First-principles data

We ran optB86b-vdW on MgTaRh<sub>2</sub> [P4/mmm] and found that its D(E) averaged from about 0.2 eV below to about 0.2 eV above E<sub>F</sub> is 0.762 states/eV per atom and its mean carrier speed at the Fermi energy is 3.894 10⁵ m/s.
We ran PET-OMat-S (machine-learned potential) on LiCu2VS4 [P-42m] and found that its bulk modulus B<sub>0</sub> is 26 GPa.
When LaNb<sub>2</sub>Ru<sub>3</sub> [P4/mmm] (+2.4% biaxial strain in the (100) plane) is calculated with DFT-r2SCAN (remark: without LO-TO splitting), the top zone-centre optical mode is 260 1/cm.
We ran WC on Ir<sub>5</sub>Pt [Cmmm] (-1% biaxial strain in the (001) plane) and found that its D(E) averaged from about 0.2 eV below to about 0.2 eV above E<sub>F</sub> is 0.998 states/eV per atom.
When Zr<sub>2</sub>AuC [R-3m] is calculated with WC (remark: doubtful: it includes the strain energy of another functional's geometry), the ΔH<sub>f</sub> is -0.7 eV/atom.
We ran TASK on K<sub>2</sub>LiI<sub>2</sub>Br [Immm] and found that its electron effective mass is 0.41 mₑ.
We ran DFT-r2SCAN on CaGeTe<sub>2</sub> [R-3m] (at 4 GPa) and found that its atomic volume is 28 Å³ per atom.
When InGaAlAs3 [C2221] is calculated with DFT-r2SCAN, the computed smallest valence-to-conduction band gap at the same k-point is 1.100 eV.
We ran PET-OMat-S (machine-learned potential) on rhenium trioxide [P4/mmm] and found that its atomic volume is 14 Å³ per atom. Measurements on ReO3 (Pm-3m) find a volume of 13.02 Å³/atom (diffraction).
We ran HSE12 on In<sub>2</sub>GaAl<sub>2</sub>Sb<sub>5</sub> [R3m] (at 2 GPa) and found that its atomic volume is 30 Å³ per atom.
When Mg5SeTe4 [I-4m2] (-3% biaxial strain in the (001) plane, other dimensions held) is calculated with DFT-r2SCAN, the softest optical mode frequency at q = 0 (negative if unstable) is 37.00 1/cm, the average ε<sub>∞</sub> is 4.896, the long-wavelength index of refraction (isotropic average) is 2.213 and the birefringence Δn (n<sub>e</sub> − n<sub>o</sub>) is 0.012.
We ran BEEF-vdW on TiSnTaSe<sub>6</sub> [P3m1] (-2% biaxial strain in the (10-10) plane) and found that its atomic volume is 25 Å³ per atom.
When Hg<sub>2</sub>SiGeP<sub>4</sub> [I-4] is calculated with DFT-PBEsol, the ΔH<sub>f</sub> is -0.1 eV/atom.
We ran DFT-HSE06 on Sr2BiBr [R-3m] and found that its length of lattice vector a is 4.864 angstrom, its unit cell dimension c is 22.46 angstrom, its mass density is 5.025 g/cm^3, its mean nearest-neighbor separation is 3.331 angstrom and its mean interatomic distance between bromine and its 6 nearest neighbouring atoms is 3.471 angstrom.
When Rb<sub>2</sub>AuBr [R3m] is calculated with mTASK (remark: doubtful), the electron effective mass is 0.84 mₑ.
We ran PET-OMat-S (machine-learned potential) on Pd7Cu [Fm-3m] (remark: without LO-TO splitting) and found that its top zone-centre optical mode is 230 1/cm.
We ran SOGGA on Fe2P [I4/mcm] and found that its D(E) averaged from about 0.2 eV below to about 0.2 eV above E<sub>F</sub> is 0.493 states/eV per atom, its spin polarization ratio near the Fermi energy is -11.41 % and its max. atomic spin moment m<sub>s</sub> is 1.430 μB. Experiment gives Fe2P (P-62m) an ordered moment of 0.92 μB (single crystal, for Fe, 77 K, polarized neutron diffraction at liquid-nitrogen temperature).
When Hf<sub>3</sub>W<sub>2</sub> [R-3m] (on the lattice of Ta3W2) is calculated with DFT (LDA), the D(E) averaged from about 0.2 eV below to about 0.2 eV above E<sub>F</sub> is 0.901 states/eV per atom.
We ran DFT-r2SCAN on Ca<sub>2</sub>Cu<sub>2</sub>PAs [P-6m2] (+0.8% uniaxial strain along [1-100]) and found that its average transverse strain is -0.191 %.
We ran DFT-r2SCAN on ordered In<sub>0.5</sub>Ga<sub>0.5</sub>As [Cm] and found that its softest optical mode frequency at q = 0 (negative if unstable) is 43.24 1/cm.
When AgMg2AlTe4 [I-42m] (at 1.5 GPa) is calculated with HSEsol, the atomic volume is 30 Å³ per atom.
We ran DFT (LDA) on Pd<sub>3</sub>Ag<sub>2</sub>AuO<sub>6</sub> [P2/m] and found that its D(E) averaged from about 0.4 eV below to about 0.4 eV above E<sub>F</sub> is 0.366 states/eV per atom.
We ran PET-MAD-S 1.6 (machine-learned potential) on B<sub>3</sub>N<sub>2</sub>As [I-4m2] (+2.25% uniaxial strain along [110]) and found that its atomic volume is 8 Å³ per atom.
We ran rVV10 on selenium monosulfide [P1] (+3% biaxial strain in the (010) plane) (remark: doubtful: it relaxed to a cell whose proportions differ from the given one's by over 8%) and found that its softest optical mode frequency at q = 0 (negative if unstable) is 68.74 1/cm.
When SrEuCu2As2 [P-3m1] (on the lattice of SrCaCu2As2) is calculated with DFT-r2SCAN, the D(E) averaged from about 0.2 eV below to about 0.2 eV above E<sub>F</sub> is 0.526 states/eV per atom, the spin polarization ratio near the Fermi energy is 98.14 % and the max. atomic spin moment m<sub>s</sub> is 6.863 μB.
We ran DFT-r2SCAN on Ti2CoGa [F-43m] (remark: doubtful) and found that its D(E) averaged from about 0.2 eV below to about 0.2 eV above E<sub>F</sub> is 0.633 states/eV per atom, its mean carrier speed at the Fermi energy is 1.785 10⁵ m/s, its spin polarization ratio near the Fermi energy is 96.52 % and its max. atomic spin moment m<sub>s</sub> is 1.359 μB.
When MgCu<sub>2</sub>SiSeTe<sub>3</sub> [Cm] (+2.25% biaxial strain in the (001) plane, other dimensions held) is calculated with DFT-HSE06, the computed band gap E<sub>g</sub> is 1.5 eV.
We ran DFT-HSE06 on Cd<sub>6</sub>TeSe<sub>5</sub> [Cm] and found that its mass density is 5.521 g/cm^3, its mean nearest-neighbor separation is 2.672 angstrom, its length of lattice vector a is 21.68 angstrom, its cell length b is 4.395 angstrom, its unit cell dimension c is 7.609 angstrom and its β (conventional cell) is 96.71 degrees.
When MgCdSSe [Pmm2] is calculated with DFT-PBEsol, the atomic volume is 25 Å³ per atom.
We ran SevenNet-l3i5 (machine-learned potential) on La<sub>2</sub>AsTe [R-3m] and found that its bulk modulus B<sub>0</sub> is 56 GPa.
When CaZn<sub>3</sub>O<sub>4</sub> [P-4m2] is calculated with rigid-ion Morse (force field), the atomic volume is 13 Å³ per atom.
When tin(II) bromide [C2/m] is calculated with DFT-HSE06, the computed smallest valence-to-conduction band gap at the same k-point is 2.761 eV. Experiment gives SnBr2 (Pnma) a band gap of 3.5 eV (single crystal, 300 K, optical absorption).